First-principles data

Crystal; Space group; Case; Functional; Calculated Eg (direct) [eV]; measured
MgZn3O4; P3m1; (11-20) surface, 4.9 Å film; HSE06@PBE; 3.655; Mg0.25Zn0.75O (alloy, wurtzite, P63mc): band gap 3.8 eV (film, 300 K, optical absorption)
orthorhombic tridymite (silica); C222_1, #20; -; PBEsol; 5.383; SiO2 (P42/mnm): optical gap 8.75 eV (single crystal, 290 K, optical absorption threshold)